Computed values

When AgZnPO₄ (silver zinc phosphate) (I4̄) (-0.8% (001) biaxial strain) is calculated with PBEsol+U (remark: without LO-TO splitting), the highest phonon wavenumber at q = 0 (without LO–TO splitting) is 996 1/cm.

When TlSe-type thallium indium ditelluride is calculated with r2SCAN, the volume per atom is 34.1 Å^3/atom. Measurements on it find a volume of 32.38 Å³/atom (diffraction).

We ran rVV10 on NbSn2PtTe8 (P2/m) and found that its volume per atom is 30.9 Å^3/atom.

When Mg₄CuGa (I422) (+3% (100) biaxial strain) is calculated with LDA, the electronic DOS in a window of about ±0.2 eV centered on the Fermi energy is 0.336 states/eV per atom, the strain energy Es is 5.619 meV/atom and the ⟨σ∥⟩ (tension positive) is 1.866 GPa.

When Rb₃GaP₂O₈ (C2/m) is calculated with r2SCAN, the calculated density is 4.316 g/cc, the average nearest-neighbor distance is 1.859 Å, the unit cell dimension a is 9.248 Å, the cell parameter along the b axis is 5.297 Å, the cell parameter along the c axis is 8.107 Å and the lattice parameter β (conventional cell) is 90.18 °.

We ran r2SCAN+SOC on Sr₂ThLi₂Se₅ (C2/m) and found that its conduction-band effective mass is 0.57 mₑ.

We ran PBEsol on Ti5WSb2 (P-4m2) (remark: doubtful: the average over energy may be far from the value at the Fermi level itself, and can even change the other way) and found that its electronic DOS in a window of about ±0.2 eV centered on the Fermi energy is 1.460 states/eV per atom.

We ran PBEsol on In₂GaAl₃N₆ (P31m) and found that its formation enthalpy is -0.76 eV atom⁻¹.

When MnPt₈ (I4/mmm) (sheared by +2.25% between the [100] and [001] axes) is calculated with r2SCAN+rVV10, the electronic DOS in a window of about ±0.2 eV centered on the Fermi energy is 0.935 states/eV per atom, the electron spin polarization in an energy window around EF is 15.86 %, the max. atomic spin moment ms is 4.093 μB, the strain energy Es is 2.756 meV/atom and the τ is 2.636 GPa.

We ran LDA on Pb₂HgSSe₂ (Imm2) and found that its lowest zone-centre optic mode frequency (negative when imaginary) is 15.48 1/cm.

When Ga₄NP₂As (Cm) is calculated with GFN1-xTB (tight binding), the volume per atom is 20.2 Å^3/atom.

When Cd₅Zn (P6̄m2) is calculated with LDA, the volume per atom is 18.6 Å^3/atom.